Simulation summary

## In₃Ni₅ [Cmmm], under biaxial strain of -0.8% in the (010) plane
r²SCAN results
calculated electronic band gap: 0.00 eV

## CaPdO3 [P63mc]
AM05 results
mean atomic volume: 13.6 Å3/atom

## AlAgSe₂ [Ibam]
r²SCAN results
mean atomic volume: 24.7 Å3/atom
expt.: AlAgSe2 (I-42d): volume 23.83 Å³/atom (diffraction)

## LaH₂Br [R-3m]
rev-vdW-DF2 results
bulk modulus: 33 GPa

## C26H18N4Ni [Cmc21], at 1 GPa
r²SCAN+rVV10 results
ρ_calc: 1.767 g/cm3
⟨dNN⟩: 1.170 Å
minimum distance from N to its nearest neighbors: 1.322 Å
d_max from N to its first coordination shell: 1.397 Å

## MnCo [Pnma]
HSE06 results
density of states N(E) averaged over approximately EF ± 0.2 eV: 0.599 states/eV per atom

## La2Zr2O7 [C2/m], -3% biaxial strain in the (001) plane
r²SCAN results
remark: doubtful
directional harmonic mean hole mass ⟨1/mh*⟩⁻¹: 1.623 m₀

## Na2ZnMnCl6 [R3]
r²SCAN results
remark: doubtful
electron effective mass m*: 1.11 m₀

## Co₂Ru₁₀Mo₃Ta [I4/mmm], P = 2.5 GPa
r²SCAN results
calculated electronic band gap: 0.00 eV

## C₇H₃IN₄ [P2₁], P = 3 GPa
LDA results
calculated min. direct gap: 2.163 eV

## ScAg2O4 [I41/a], on the lattice of ScCu2O4
r²SCAN results
remark: doubtful: a missing or small moment may come from starting with too little spin, or none
density of states N(E) averaged over approximately EF ± 0.4 eV: 0.450 states/eV per atom

## C₆H₁₂Te₂ [P-1], in the C₆H₁₂Se₂ lattice
rVV10 results
electron effective mass m*: 1.59 m₀

## Ni₅Mn₄ [I4/mmm], under biaxial strain of -1.5% in the (001) plane
PBEsol+DMFT results
remark: not the ground state
largest lasting magnetic moment of any d shell in the paramagnetic regime: 3.189 Bohr magnetons
highest instantaneous on-site magnetic moment of the d electrons: 3.432 Bohr magnetons

## VCu₂NaSe₄ [P-42m]
SCAN results
mean atomic volume: 27.1 Å3/atom

## Ba2WInO6 [Fm-3m], on the lattice of Ba2WAlO6
PET-MAD-S 1.6 (machine-learned potential) results
longitudinal wave speed cL in a polycrystal: 6.979 km s⁻¹
polycrystalline transverse sound velocity: 3.717 km s⁻¹
Debye temperature ΘD from the average sound velocity: 534.0 K

## Sn₃RuY₃Ge₂ [P-62m]
optB86b-vdW results
remark: doubtful: it includes the strain energy of another functional's geometry
ΔEf: -0.67 eV atom⁻¹

## In2Ga4TeS3Se2 [Cm], +3% shear strain between [010] and [001]
r²SCAN+D3(BJ) results
electron effective mass m*: 0.27 m₀

## FeCo2Ni9 [P4/mmm], at 2 GPa
optPBE-vdW results
mean atomic volume: 10.9 Å3/atom

## Fe₃Mn [P2/m]
LDA results
remark: doubtful: it includes the strain energy of another functional's geometry
ΔEf: 0.06 eV atom⁻¹

## InCaBr₃ [Pnma]
LDA results
remark: without LO-TO splitting
highest-frequency Γ mode without LO–TO splitting: 259 cm-1

## θ-TaN [P-6m2]
LDA results
mean atomic volume: 10.4 Å3/atom
expt.: volume 10.78 Å³/atom (diffraction)

## Cr₂W₄NbZrN₄ [I4mm], +1.2% uniaxial deformation along [001]
PBEsol results
density of states N(E) averaged over approximately EF ± 0.4 eV: 0.357 states/eV per atom
σ (uniaxial, tension positive): 5.554 GPa

## Pt₂SnSeS₂ [C2/m]
HSE06 results
mean atomic volume: 21.5 Å3/atom

## Al₂Pt₃Cu₃Ni₂ [Pm], in the Ni₂Cu₃Ag₃Al₂ lattice
TM results
net magnetic moment μ: 0.14 Bohr magnetons per atom

## Ni₅CuAg₂Ru₄ [Cm], Cm atomic arrangement with 22% mixed pairs
PET-OMat-S (machine-learned potential) results
ΔEf: 0.39 eV atom⁻¹

## Ti₆P₂O [C2/m]
PBEsol results
calculated electronic band gap: 0.00 eV

## AuSr₂AsO₆ [C2/m], under biaxial strain of +0.75% in the (010) plane
mBJ results
electron effective mass m*: 2.72 m₀

## Fe3GaGe2 [P6/mmm]
PBEsol results
net magnetic moment μ: 0.71 Bohr magnetons per atom

## Pd₁₁Zr₉ [I4/m]
r²SCAN results
mean atomic volume: 18.4 Å3/atom

## ordered Cd₀.₆Mg₀.₄Te [R3m], under biaxial strain of +2.4% in the (0001) plane
r²SCAN results
strain perpendicular to the (0001) plane: -1.877 %

## CuK₄RbSb₂ [R-3m]
AK13 results
relative permittivity εr (electronic contribution, averaged over directions): 4.588
n∞ (orientational average): 2.142

## Al₃PAs₂ [P-3m1]
LAK results
density of states N(E) averaged over approximately EF ± 0.2 eV: 0.305 states/eV per atom